Computed values

DFT (r2SCAN) predicts that In3PAsSb (Imm2) (remark: doubtful: it includes the strain energy of another functional's geometry) has a ΔHf of -0.30 eV atom⁻¹.
DFT (PBE) predicts that beta-silicon nitride (P6₃/m, No. 176) (remark: doubtful) has a ΔHf of -1.10 eV atom⁻¹. Measurements on it find a formation enthalpy of -828 kJ/mol (powder, 298.15 K, fluorine combustion calorimetry).
DFT (PBEsol) gives tetragonal In₂PbSn (I4̄2d, No. 122) a ΔHf of 0.06 eV atom⁻¹.
PET-OMat-S (machine-learned potential) predicts that cubic ordered CaTe₀.₂₅Se₀.₇₅ (Pm3̄m, No. 221) has a ΔHf of -1.90 eV atom⁻¹.
PBE+D3(BJ) predicts that rhombohedral bismuth telluride (R3̄m, No. 166) has a ΔHf of -0.23 eV atom⁻¹. In experiments on it, the formation enthalpy is -77.4 kJ/mol (298 K).
PBEsol+D3(BJ) predicts that tetragonal ClFLi₂ (P4/mmm, No. 123) has a ΔHf of -2.45 eV atom⁻¹.
MACE-MPA-0 (machine-learned potential) predicts that orthorhombic BiFeGaMn (Pmn2₁, No. 31) has a ΔHf of 0.16 eV atom⁻¹.
MS2 gives triclinic AlBr₅ClSc (P1, No. 1) (remark: doubtful: it includes the strain energy of another functional's geometry) a ΔHf of -1.54 eV atom⁻¹.
PBE+D3(BJ) predicts that a 2D sheet of monoclinic BiSb₃Se₄Te₂ (Pm, No. 6) (1-layer) has a ΔHf of -0.15 eV atom⁻¹.
DFT (PBEsol) predicts that a sheet of SnPbSSe has a ΔHf of -0.40 eV atom⁻¹.
SevenNet-l3i5 (machine-learned potential) gives monoclinic AlAsGa₂InPSb₂ (Cm, No. 8) a ΔHf of -0.25 eV atom⁻¹.
DFT (PBEsol) predicts that cubic ordered Al₀.₂₅In₀.₇₅ (Pm3̄m, No. 221) (remark: doubtful: it includes the strain energy of another functional's geometry) has a ΔHf of 0.13 eV atom⁻¹.
DFT (r2SCAN) predicts that hexagonal ordered Hg₀.₅Zn₀.₅S (P6₃mc, No. 186) has a ΔHf of -0.57 eV atom⁻¹.
PET-OMat-S (machine-learned potential) predicts that RhCo (P63/mmc) has a ΔHf of 0.06 eV atom⁻¹.
PW91 predicts that ScIn2AlGa2N6 (Cm) (remark: doubtful: it includes the strain energy of another functional's geometry) has a ΔHf of -0.76 eV atom⁻¹.
vdW-DF-C09 gives monoclinic Al₃N₄Y (Cm, No. 8) a ΔHf of -1.58 eV atom⁻¹.
DFT (PBEsol) gives trigonal H₃Li₂Na (P3̄m1, No. 164) a ΔHf of -0.33 eV atom⁻¹.
DFT (PBEsol) gives rhombohedral Pd₆Se₅Te (R32, No. 155) a ΔHf of -0.31 eV atom⁻¹.
MACE-MPA-0+D3(BJ) (machine-learned potential) gives Pb3SiGe2Cl18 (R32) a ΔHf of -1.15 eV atom⁻¹.
PET-OMat-S (machine-learned potential) predicts that orthorhombic Ge₂Si₂TiZr (F222, No. 22) has a ΔHf of -0.47 eV atom⁻¹.
DFT-LDA gives a 2D sheet of trigonal S₈SnTi₃ (P3̄m1, No. 164) (1-layer) (remark: doubtful: it includes the strain energy of another functional's geometry) a ΔHf of -1.17 eV atom⁻¹.
MACE-MPA-0 (machine-learned potential) predicts that Cd4Hg4Te7Se (P3m1) has a ΔHf of -0.35 eV atom⁻¹.
DFT (PBEsol) gives B2 IrAl (Pm-3m) a ΔHf of -0.92 eV atom⁻¹. When IrAl (Pm-3m) is measured, the formation enthalpy is -185 kJ/mol (give or take 0.018, by direct synthesis calorimetry).
revPBE predicts that trigonal CdHg₂Se₃Te₃Zn₃ (P31m, No. 157) has a ΔHf of -0.41 eV atom⁻¹.
DFT (PBE) gives orthorhombic Si₄TaTiW₂ (Pmm2, No. 25) a ΔHf of -0.22 eV atom⁻¹.
DFT (r2SCAN) gives W3Au (Fm-3m) a ΔHf of 0.60 eV atom⁻¹.
PET-OMat-S (machine-learned potential) predicts that monoclinic GeSb₄SnTe₈ (Cm, No. 8) (remark: doubtful: it includes the strain energy of another functional's geometry) has a ΔHf of -0.13 eV atom⁻¹.
PET-MAD-S 1.6 (machine-learned potential) gives rhombohedral Cd₂FN (R3̄m, No. 166) a ΔHf of -0.63 eV atom⁻¹.
DFT (PBEsol) gives HfZrCN (P4/mmm) a ΔHf of -1.52 eV atom⁻¹.
PET-OMAD-S (machine-learned potential) gives ZrTi3Si4 (Pm) a ΔHf of -0.88 eV atom⁻¹.
WC gives tetragonal SrTiO3 (I4/mcm) (remark: doubtful: it includes the strain energy of another functional's geometry) a ΔHf of -3.23 eV atom⁻¹. In experiments on SrTiO3 (Pm-3m), the formation enthalpy is -1672.4 kJ/mol, or -3.4666 eV/atom (298 K).
DFT (r2SCAN) gives monoclinic Al₂As₃Ga₂InP₂ (Pm, No. 6) (remark: doubtful: it includes the strain energy of another functional's geometry) a ΔHf of -0.52 eV atom⁻¹.